Calculated properties

- Nb$_3$B$_4$ in Immm, -1% isotropic strain within the (100) plane: HSE12s volume 10 Å³/atom; vs experiment: unstrained Nb3B4 (Immm): volume 10.97 Å³/atom (diffraction)
- CaC2 in I4/mmm, +4.5% biaxial strain in the (001) plane, other dimensions held: optB88-vdW mean electron effective mass 0.48 m_e